{"formula": "MnFeTi2O6", "sg": "P1, #1", "xc": "PBEsol+U", "high-frequency dielectric constant ε∞": 6.18, "ionic contribution to the dielectric constant": 17.1, "refractive index (RI)": 2.49, "birefringence Δn": 0.219, "below-gap reflectance": 0.182, "electronic polarisability [Å³ per formula unit]": 16.1}
{"formula": "MgPtF6", "sg": "R-3, #148", "xc": "HSE06", "high-frequency dielectric constant ε∞": 2.44, "refractive index (RI)": 1.56, "birefringence Δn": 0.012, "below-gap reflectance": 0.048, "electronic polarisability [Å³ per formula unit]": 7.60}
{"formula": "titanium niobium oxide", "sg": "Cm, #8", "xc": "r2SCAN", "remark": "has imaginary modes", "high-frequency dielectric constant ε∞": 5.30, "refractive index (RI)": 2.30, "birefringence Δn": 0.090, "below-gap reflectance": 0.155, "electronic polarisability [Å³ per formula unit]": 18.8, "wavenumber of the highest-lying longitudinal polar phonon [cm^-1]": 1037, "experimental value": "TiNb2O7 (alloy, C2/m): refractive index 2.37 (at 589 nm, spectroscopic ellipsometry)"}
{"formula": "TmAgS2", "sg": "I41md", "xc": "HSE06", "high-frequency dielectric constant ε∞": 6.40, "refractive index (RI)": 2.53, "birefringence Δn": 0.115, "below-gap reflectance": 0.188, "electronic polarisability [Å³ per formula unit]": 13.1}
{"formula": "barium tetragermanate", "sg": "P321, #150", "xc": "r2SCAN", "high-frequency dielectric constant ε∞": 3.24, "ionic contribution to the dielectric constant": 7.28, "refractive index (RI)": 1.80, "birefringence Δn": 0.021, "below-gap reflectance": 0.082, "electronic polarisability [Å³ per formula unit]": 19.0, "experimental value": "refractive index 1.783 (at 589 nm, along c, polarizing microscope)"}
{"formula": "tetragonal sodium alanate", "xc": "r2SCAN", "high-frequency dielectric constant ε∞": 3.03, "ionic contribution to the dielectric constant": 5.44, "refractive index (RI)": 1.74, "birefringence Δn": 0.036, "below-gap reflectance": 0.073, "electronic polarisability [Å³ per formula unit]": 6.55}
{"formula": "Ag2HfF7", "sg": "C2/c, #15", "xc": "r²SCAN and HSE06", "high-frequency dielectric constant ε∞": 5.41, "ionic contribution to the dielectric constant": 9.67, "refractive index (RI)": 2.33, "birefringence Δn": 1.553, "below-gap reflectance": 0.159, "electronic polarisability [Å³ per formula unit]": 16.9}
{"formula": "Mg2ZnF6", "sg": "Pnnm, #58", "xc": "HSE06", "high-frequency dielectric constant ε∞": 2.00, "refractive index (RI)": 1.41, "birefringence Δn": 0.037, "below-gap reflectance": 0.029, "electronic polarisability [Å³ per formula unit]": 6.18}
{"formula": "CaIrTeO6", "sg": "P-31c", "xc": "r²SCAN and HSE06", "high-frequency dielectric constant ε∞": 4.30, "ionic contribution to the dielectric constant": 5.64, "refractive index (RI)": 2.07, "birefringence Δn": 0.468, "below-gap reflectance": 0.122, "electronic polarisability [Å³ per formula unit]": 14.7}
{"formula": "bismuth pentafluoride", "sg": "I4/m, #87", "xc": "r²SCAN and r²SCAN+rVV10", "high-frequency dielectric constant ε∞": 2.61, "ionic contribution to the dielectric constant": 4.62, "refractive index (RI)": 1.61, "birefringence Δn": 0.014, "below-gap reflectance": 0.055, "electronic polarisability [Å³ per formula unit]": 7.02}
{"formula": "Ba3SrF8", "sg": "I4/mmm, #139", "xc": "HSE06", "high-frequency dielectric constant ε∞": 2.18, "refractive index (RI)": 1.48, "birefringence Δn": 0.000, "below-gap reflectance": 0.037, "electronic polarisability [Å³ per formula unit]": 15.3}
{"formula": "orthorhombic indium molybdate", "xc": "HSE06", "high-frequency dielectric constant ε∞": 2.87, "refractive index (RI)": 1.69, "birefringence Δn": 0.025, "below-gap reflectance": 0.066, "electronic polarisability [Å³ per formula unit]": 28.9}
{"formula": "strontium metavanadate", "sg": "Pnma, #62", "xc": "HSE06", "high-frequency dielectric constant ε∞": 4.00, "refractive index (RI)": 2.00, "birefringence Δn": 0.158, "below-gap reflectance": 0.111, "electronic polarisability [Å³ per formula unit]": 13.4}
{"formula": "silver tetrafluoroaurate", "sg": "I4/mcm, #140", "xc": "r2SCAN", "high-frequency dielectric constant ε∞": 4.06, "ionic contribution to the dielectric constant": 1.94, "refractive index (RI)": 2.02, "birefringence Δn": 0.242, "below-gap reflectance": 0.113, "electronic polarisability [Å³ per formula unit]": 10.6}
{"formula": "Ca2AsI", "sg": "R-3m, #166", "xc": "HSE06", "high-frequency dielectric constant ε∞": 5.56, "refractive index (RI)": 2.36, "birefringence Δn": 0.076, "below-gap reflectance": 0.163, "electronic polarisability [Å³ per formula unit]": 17.5}
{"formula": "BaSrCoO4", "sg": "P21/m, #11", "xc": "HSE06", "high-frequency dielectric constant ε∞": 3.69, "refractive index (RI)": 1.92, "birefringence Δn": 0.049, "below-gap reflectance": 0.099, "electronic polarisability [Å³ per formula unit]": 13.2}
{"formula": "CaSbF5", "sg": "P21/c", "xc": "HSE06", "high-frequency dielectric constant ε∞": 2.47, "refractive index (RI)": 1.57, "birefringence Δn": 0.061, "below-gap reflectance": 0.049, "electronic polarisability [Å³ per formula unit]": 7.96}
{"formula": "La2InRhO6", "sg": "P21/c", "xc": "HSE06", "high-frequency dielectric constant ε∞": 4.96, "refractive index (RI)": 2.23, "birefringence Δn": 0.030, "below-gap reflectance": 0.144, "electronic polarisability [Å³ per formula unit]": 18.0}
{"formula": "MnGa2TeSe3", "sg": "P1, #1", "xc": "r²SCAN+rVV10 and PBEsol+U", "high-frequency dielectric constant ε∞": 7.93, "ionic contribution to the dielectric constant": 2.79, "refractive index (RI)": 2.82, "birefringence Δn": 0.085, "below-gap reflectance": 0.226, "electronic polarisability [Å³ per formula unit]": 30.6}
{"formula": "orthorhombic FeGaO3", "sg": "Pna21", "xc": "r²SCAN+U and HSE06", "high-frequency dielectric constant ε∞": 4.61, "ionic contribution to the dielectric constant": 12.5, "refractive index (RI)": 2.15, "birefringence Δn": 0.070, "below-gap reflectance": 0.133, "electronic polarisability [Å³ per formula unit]": 6.82}
{"formula": "MnFeF5", "sg": "C2/c, #15", "xc": "HSE06", "high-frequency dielectric constant ε∞": 2.57, "refractive index (RI)": 1.60, "birefringence Δn": 0.132, "below-gap reflectance": 0.053, "electronic polarisability [Å³ per formula unit]": 7.54}
{"formula": "SrCuScSeS2", "sg": "Cmcm, #63", "xc": "HSE06", "high-frequency dielectric constant ε∞": 6.34, "refractive index (RI)": 2.52, "birefringence Δn": 0.276, "below-gap reflectance": 0.186, "electronic polarisability [Å³ per formula unit]": 19.5}
{"formula": "YMnCrO6", "sg": "P-31c, #163", "xc": "r²SCAN+U and HSE06", "remark": "has imaginary modes", "high-frequency dielectric constant ε∞": 6.48, "refractive index (RI)": 2.55, "birefringence Δn": 0.550, "below-gap reflectance": 0.190, "electronic polarisability [Å³ per formula unit]": 15.6, "wavenumber of the highest-lying longitudinal polar phonon [cm^-1]": 752}
{"formula": "praseodymium phosphate", "sg": "P21/c, #14", "xc": "r2SCAN", "high-frequency dielectric constant ε∞": 3.30, "ionic contribution to the dielectric constant": 7.38, "refractive index (RI)": 1.82, "birefringence Δn": 0.070, "below-gap reflectance": 0.084, "electronic polarisability [Å³ per formula unit]": 7.79}
{"formula": "BiGa2S4", "sg": "P4/nnc, #126", "xc": "r2SCAN", "high-frequency dielectric constant ε∞": 6.34, "ionic contribution to the dielectric constant": 8.23, "refractive index (RI)": 2.52, "birefringence Δn": 0.035, "below-gap reflectance": 0.186, "electronic polarisability [Å³ per formula unit]": 26.7}
{"formula": "orthorhombic yttrium orthoaluminate", "xc": "r2SCAN", "high-frequency dielectric constant ε∞": 3.84, "ionic contribution to the dielectric constant": 12.9, "refractive index (RI)": 1.96, "birefringence Δn": 0.032, "below-gap reflectance": 0.105, "electronic polarisability [Å³ per formula unit]": 5.91, "experimental value": "electronic permittivity 3.677 (orthorhombic distorted perovskite (Pbnm), single crystal, along a, 300 K, spectroscopic ellipsometry), refractive index 1.95 (single crystal, at 370 nm, Ce-activated), size of the birefringence 0.017 (single crystal, at 589 nm)"}
{"formula": "CaV2O4", "sg": "P21/c, #14", "xc": "r²SCAN+U and HSE06", "high-frequency dielectric constant ε∞": 4.69, "ionic contribution to the dielectric constant": 9.40, "refractive index (RI)": 2.17, "birefringence Δn": 0.083, "below-gap reflectance": 0.136, "electronic polarisability [Å³ per formula unit]": 9.76}
{"formula": "marcasite-type iron diselenide", "xc": "r2SCAN", "high-frequency dielectric constant ε∞": 18.1, "ionic contribution to the dielectric constant": 5.02, "refractive index (RI)": 4.25, "birefringence Δn": 0.557, "below-gap reflectance": 0.384, "electronic polarisability [Å³ per formula unit]": 10.0}
{"formula": "Sr2FeScO5", "sg": "Cmc21, #36", "xc": "HSE06", "high-frequency dielectric constant ε∞": 3.96, "refractive index (RI)": 1.99, "birefringence Δn": 0.085, "below-gap reflectance": 0.110, "electronic polarisability [Å³ per formula unit]": 14.3}
{"formula": "AgTaO2(SeO3)", "sg": "Pbcm, #57", "xc": "HSE06", "high-frequency dielectric constant ε∞": 4.02, "refractive index (RI)": 2.01, "birefringence Δn": 0.087, "below-gap reflectance": 0.112, "electronic polarisability [Å³ per formula unit]": 13.7}
{"formula": "FeS6F2", "sg": "P-1, #2", "xc": "r²SCAN+rVV10 and HSE06", "remark": "has imaginary modes", "high-frequency dielectric constant ε∞": 4.31, "refractive index (RI)": 2.07, "birefringence Δn": 0.413, "below-gap reflectance": 0.122, "electronic polarisability [Å³ per formula unit]": 20.8, "wavenumber of the highest-lying longitudinal polar phonon [cm^-1]": 553}
{"formula": "RbInS2", "sg": "I4/mcm", "xc": "HSE06", "high-frequency dielectric constant ε∞": 4.38, "refractive index (RI)": 2.09, "birefringence Δn": 0.271, "below-gap reflectance": 0.125, "electronic polarisability [Å³ per formula unit]": 13.5}